B3 C5 Li4 (space group Pmm2, orthorhombic) by r²SCAN -> energy of formation -0.31 eV per atom
pentavanadium octasulfide (space group C2/m, monoclinic) by r²SCAN (remark: the magnetic order is undecided) -> largest atomic moment 1.57 μB, magnetisation 0.06 T [experiment: ordered moment 1.5 μB (for V, neutron diffraction)]
Ba3 Hf2 K1 Nb2 O12 (space group P$\bar{4}$m2, tetragonal) by r²SCAN -> shear modulus 106 GPa, Young's modulus 265 GPa
Ge2Si2IBr (space group P2/m) by rev-vdW-DF2 -> energy of formation -0.18 eV per atom
ReSi2 (space group I4/mmm) by G0W0@r²SCAN -> lifetime of electrons at 2 eV by G0W0 6.6 fs, inelastic mean free path of electrons at 2 eV by G0W0 4.3 nm, inelastic mean free path of electrons at 5 eV by G0W0 2.4 nm, lifetime of holes at 2 eV by G0W0 14.6 fs, inelastic mean free path of holes at 2 eV by G0W0 7.0 nm
ordered Ta$_{0.5}$Nb$_{2.5}$Sn (space group P4/mmm, tetragonal) by r²SCAN -> energy of formation -0.14 eV per atom
Sb2OS2 (space group Pnma), carriers: electrons by HSE06 -> least vertical distance from the electrons' band to the next, near its edge, in HSE06, up to 5 eV 0.22 eV, limited density-of-states mass of the electrons in HSE06 0.68 mₑ
Cu2 Mg1 O4 (space group I4$_{1}$/amd, tetragonal) by r²SCAN+U -> energy of formation -1.23 eV per atom
Sn3WO6 (space group C2/m), (110) surface by r²SCAN -> surface energy 0.27 J/m²
B3 O6 Sb1 (space group C2, monoclinic) by r²SCAN, static, by perturbation theory -> powder's static d 1.16 pm/V, static d for like polarisations in the best direction 1.59 pm/V
monazite-type calcium sulphate by harmonic phonons in HSE06 (as a correction to r²SCAN's) -> lowest optical phonon at Γ (negative if imaginary) by HSE06 58 cm⁻¹, highest phonon at Γ without the LO shift by HSE06 1206 cm⁻¹, lowest phonon among the waves that double the cell (negative if imaginary) by HSE06 -24 cm⁻¹, most imaginary phonon (negative, or 0 if there is none) by HSE06 -24 cm⁻¹, top of the phonon spectrum by HSE06 1268 cm⁻¹ [experiment: CaSO4 (Cmcm): highest zone-centre phonon 1160 cm⁻¹ (Raman)]
Bi1 O3 Tm1 (space group R$\bar{3}$, rhombohedral) by HSE06 -> density 9.40 g/cm³, energy above competing phases 76 meV/atom
Ir6 Li1 Nb1 (space group Fm$\bar{3}$m, cubic) by r²SCAN -> bulk modulus 295 GPa
Co1 Mn5 O4 (space group P4mm, tetragonal) by r²SCAN -> shear modulus 51 GPa, Young's modulus 134 GPa
Ga3 Ni3 Sc14 (space group P4$_{2}$/nmc, tetragonal) by r²SCAN -> density 4.14 g/cm³, energy above competing phases -10 meV/atom, cohesive energy 4.37 eV/atom, states at Fermi level 0.52 per eV per atom
Sc3Se4 (space group Cmmm) by r²SCAN+rVV10 -> volume 22.4 Å³ per atom
GeSiSe4 (space group I-4) by r²SCAN -> shear modulus 15 GPa, Young's modulus 37 GPa
potassium hydroxide (space group Cmc2$_{1}$, orthorhombic) by r²SCAN+rVV10 -> density 2.35 g/cm³, energy above competing phases -185 meV/atom, cohesive energy 3.52 eV/atom [experiment: KOH (P21/m): cohesive energy 980.82 kJ/mol, or 3.3885 eV per atom (298 K); KOH (α, P21/m): density 2.12 g/cm³ (298 K)]
As2 Cs1 In1 Zn1 (space group I$\bar{4}$m2, tetragonal) by HSE06+D3 -> volume 26.5 Å³ per atom
Al2 Cu6 Si1 (space group Immm, orthorhombic) by r²SCAN -> energy of formation -0.12 eV per atom
AlSiTe (space group R-3m) by r²SCAN+rVV10 -> calculated least direct gap 1.57 eV
Al2 Fe2 Ga1 Te2 (space group P$\bar{3}$m1, trigonal) by r²SCAN -> bulk modulus 35 GPa
Cu3 Ga1 Te4 (space group Pmn2$_{1}$, orthorhombic) by r²SCAN -> shear modulus 16 GPa, Young's modulus 45 GPa
lithium gallium oxide (space group I$\bar{4}$2d, tetragonal) by r²SCAN -> shear modulus 48 GPa, Young's modulus 125 GPa